Computed values

With DFT-PBEsol, we obtain for BiPd$_4$Mg$_3$ [R$\bar{3}$m] (wavelength: 633, thickness: 10) a color coordinate difference a* − b* of 0.0.
With r²SCAN+rVV10, we obtain for Au2AlBS4 [I-4] a net magnetic moment μ of 0.00 μB/atom.
With hybrid DFT (HSE06), we obtain for ZrSi$_2$O$_6$ [C2/c] an electronic contribution to the dielectric constant of 2.87, a frequency of the lowest-lying optic mode at the zone centre of 100 cm⁻¹ and a highest Γ-point phonon frequency including LO–TO splitting of 1193 cm⁻¹.
With r²SCAN+rVV10, we obtain for InCdSbTe [R3m] a γ$_{min}$ for Γ-point modes with ω > 50 cm⁻¹ of 0.76, a mode Grüneisen parameter of the highest-frequency zone-center phonon of 1.38, a dω/dP of the highest Raman-active mode of 5.70 cm⁻¹ per GPa, a slope of wavenumber versus pressure for the highest mode at the Brillouin zone centre of 5.70 cm⁻¹ per GPa, a maximum phonon frequency ω$_{max}$ at the Gamma point (no NAC) of 182 cm⁻¹ and a bulk modulus under hydrostatic pressure of 44 GPa.
With r²SCAN+rVV10, we obtain for CdMg$_2$Te$_3$ [Imm2] (temperature: 300) a κ$_L$ along the highest-κ direction at 300 K (r2SCAN, BTE) of 6.24 W/(m K), an isotope-pure κ$_{ph}$ at T = 300 K, averaged over directions (BTE, r2SCAN) of 5.54 W/(m K), a four-phonon contribution to the total scattering rate of heat-carrying phonons at 300 K (BTE, r2SCAN) of 18.9 %, a κ-weighted median phonon MFP (r2SCAN, BTE, 300 K) of 141.0 nm, a lattice thermal conductivity along the a axis at 300 K from the Boltzmann transport equation with r2SCAN of 6.24 W/(m K) and a component of the lattice thermal conductivity tensor along b at 300 K (DFT-r2SCAN, BTE) of 4.90 W/(m K).
Calculations on Bi$_2$K$_5$Sb$_2$ [C2/m] (wavelength: 633, thickness: 10) with DFT (r2SCAN) yield a reflectivity difference ΔR between polarisations at λ = 633 nm of 31 points.
With Boltzmann equation in r²SCAN, we obtain for wolframite-type WZnO$_4$ a proportion of κ$_L$ due to wave-like phonon tunnelling at 300 K (Boltzmann equation, r2SCAN) of 8.42 %, a lattice thermal conductivity anisotropy ratio κ$_{max}$/κ$_{min}$ at 300 K (BTE, r2SCAN) of 2.50, a smallest principal value of the lattice thermal conductivity tensor at 300 K from the Boltzmann transport equation with r²SCAN of 2.57 W/(m K), an average frequency-normalised phonon linewidth at 300 K (Boltzmann transport, r2SCAN) of 2.50 %, an isotropic average of the lattice thermal conductivity tensor at 300 K (Boltzmann transport, r2SCAN meta-GGA) of 4.37 W/(m K) and an isotropically averaged lattice contribution to the thermal conductivity for a crystallite size of 20 nm at 300 K (DFT, r2SCAN) of 2.63 W/(m K). As measured, it has a thermal conductivity of 4.76 W/(m K) (along a, 300 K, steady-state longitudinal heat flow).
Calculations on the (114) surface of Au4Pb3 [Cmcm] with DFT (r2SCAN) yield a surface energy γ of 0.55 J/m2.
Calculations on PrCO [C2/m] with hybrid DFT (HSE06) (remark: 4f levels left out) yield a theoretical VBM–CBM gap of 4.37 eV.
Calculations on Ti8C3N4 [P4332] with r²SCAN+rVV10 yield an E$_f$ of -1.59 eV per atom.
Calculations on an Al$_2$S$_3$(0001) slab [R$\bar{3}$c] with r²SCAN+rVV10 yield a surface energy γ of 0.47 J/m2.
With DFT (r2SCAN), we obtain for Al$_3$MgLa [I$\bar{4}$m2] a net magnetic moment μ of 0.00 μB/atom.
Calculations on Sc2S3 [Fddd] (temperature: 300) with Boltzmann equation in PET-MAD, on a structure that the potential relaxed and DFT didn't yield an off-diagonal fraction κ$_{OD}$/κ$_L$ at 300 K (phonon Boltzmann transport, MLFF) of 7.04 %, a four-phonon scattering rate normalized to the total rate for heat-carrying phonons at 300 K (BTE with MLP force constants) of 3.5 %, a thermal-conductivity-weighted median phonon mean free path at 300 K from the BTE with a machine-learning interatomic potential of 46.5 nm, a κ$_{lat}$ (a axis, 300 K, MLIP-BTE) of 4.93 W/(m K), a lattice thermal conductivity κ$_b$ at 300 K from BTE calculations with an ML potential of 5.86 W/(m K) and a κ$_L$ along c at 300 K (MLIP-BTE) of 5.74 W/(m K).
Calculations on AgBC$_4$N$_4$ [P$\bar{4}$3m] with r²SCAN+rVV10 yield a maximum acousto-optic figure of merit M$_2$ for longitudinal waves of 18.40 10⁻¹⁵ s³/kg, a maximum Brillouin figure of merit n⁷p²/(ρv) of 635.6 10⁻⁹ m² s/kg and a pressure dependence of the mean index of refraction d⟨n⟩/dP of 18.43 10⁻³ per GPa.
With DFT (r2SCAN), we obtain for AlZnPS [R3m] a calculated density of 3.22 g/cm³, a formation energy with respect to competing phases of -8 meV atom⁻¹ and an energy of cohesion of 3.72 eV per atom.
Calculations on CuLuO$_2$ [R$\bar{3}$m] (element: Cu) with harmonic phonons in HSE06 (as a correction to r²SCAN's) yield a HSE06 rms displacement of Cu along one axis at 0 K of 0.0482 angstrom and a HSE06 rms displacement of Cu along one axis at 298 K of 0.104 angstrom.
With Boltzmann equation in r²SCAN, with O's mass set to 60, we obtain for reidite (ZrSiO4) [I41/a] (temperature: 300, mass of: O, mass: 60.0) an orientation-averaged phonon thermal conductivity at 300 K from the Boltzmann transport equation using r²SCAN and a modified mass for one element of 12.56 W/(m K), a phonon thermal conductivity κ$_{ph}$ in the highest-κ direction at 300 K, from the Boltzmann equation with r2SCAN and a modified mass for one element of 14.11 W/(m K), a minimum over directions of the lattice thermal conductivity κ$_l$ at 300 K from r2SCAN Boltzmann transport with mass substitution on one element of 9.46 W/(m K), a ratio of maximum to minimum directional lattice thermal conductivity at 300 K from the Boltzmann transport equation with r2SCAN and an altered atomic mass for one element of 1.49, an isotopically pure average lattice thermal conductivity at 300 K (r2SCAN, BTE, one element's mass changed) of 12.78 W/(m K) and a mean relative phonon linewidth at 300 K (BTE, r2SCAN, one element's mass changed) of 0.73 %.
With DFT (r2SCAN), we obtain for Al [Fm$\bar{3}$m] a net magnetic moment μ of 0.00 μB/atom.
Calculations on Mg$_2$C$_3$ [C2/m] with PBEsol, with the gap widened to HSE06's yield an optical dielectric constant ε$_∞$ with the gap opened to match HSE06 of 6.5 and a total (electronic + ionic) dielectric constant with the gap shifted to that of HSE06 of 17.0.
With DFT (r2SCAN), we obtain for Sn$_3$Ti$_5$O [P6$_3$/mcm] a coherence length ξ of the defect-free superconductor calculated with the r2SCAN functional of 933 nm, a r2SCAN London penetration depth λ$_L$ in the clean limit of 99 nm, a λ$_{ep}$⟨(ħω)²⟩ with the r²SCAN functional of 231 meV² and an α²F-weighted log-average phonon energy from r2SCAN of 19.9 meV.
With hybrid HSE06, quasi-harmonic to first order, we obtain for perovskite ScGdO$_3$ a HSE06 direction-averaged linear CTE at 300 K of 7.7 10⁻⁶/K, a HSE06 mean CLTE, 300 K to 1000 K of 8.96 10⁻⁶/K, a HSE06-calculated mean Grüneisen constant at 300 K of 1.49 and a thermal pressure coefficient γ$_V$ at 300 K calculated with HSE06 of 3.93 MPa/K. Experiment gives it a linear thermal expansion coefficient of 10.2 10⁻⁶/K (orthorhombic perovskite, 298 to 1273 K, X-ray diffraction).
Calculations on TbLi$_3$Te$_3$ [R$\bar{3}$] with DFT (r2SCAN) yield a calculated density of 4.78 g/cm³ and a formation energy with respect to competing phases of 22 meV atom⁻¹.
With r²SCAN+U, we obtain for V$_3$O$_{10}$As [P$\bar{4}$m2] an E$_f$ of -2.04 eV per atom.
Calculations on GaTcRu$_2$ [Fm$\bar{3}$m] with DFT (r2SCAN) yield a net magnetic moment μ of 0.00 μB/atom.
With r²SCAN+U, we obtain for PtTiO3 [P-1] a volume of 12.1 Å³ per atom.
Calculations on wolframite InTaO4 [P2/c] with r²SCANh yield a net magnetic moment μ of 0.00 μB/atom.
Calculations on otavite (CdCO$_3$) with an optimally tuned hybrid (PBE-based, with a spin-orbit correction) yield a theoretical difference between the minimum direct gap and the fundamental gap with the optimally tuned hybrid functional of 0.82 eV.
With DFT (r2SCAN), we obtain for Ta$_2$Ge [I4/mcm] a net magnetic moment μ of 0.00 μB/atom.
Calculations on Al$_6$Fe$_5$ [Immm] with DFT (r2SCAN) yield a net magnetic moment μ of 0.00 μB/atom.
With HSE06+D3, we obtain for CdSb$_4$Te$_7$ [P$\bar{3}$m1] a theoretical VBM–CBM gap of 0.18 eV.
Calculations on Ga$_2$S$_5$ [C2/m] with r²SCAN with independent particles and HSE06's gap, at long wavelengths yield a zero-frequency birefringence at the independent-particle level of 0.862 and an index of refraction n(λ → ∞) at the independent-particle level of 2.85.
With G0W0 from r²SCAN, we obtain for Zr$_2$HfO [C2/c] (start: r²SCAN) an excited-electron lifetime at 2 eV from one-shot GW of 5.4 fs, an electron IMFP at 2 eV (G0W0) of 1.6 nm, a G0W0 quasiparticle lifetime of holes 2 eV below the Fermi level of 3.5 fs, a hot-hole inelastic mean free path λ$_h$ at 2 eV from one-shot GW of 0.8 nm and an electron IMFP at 5 eV (G0W0) of 0.4 nm.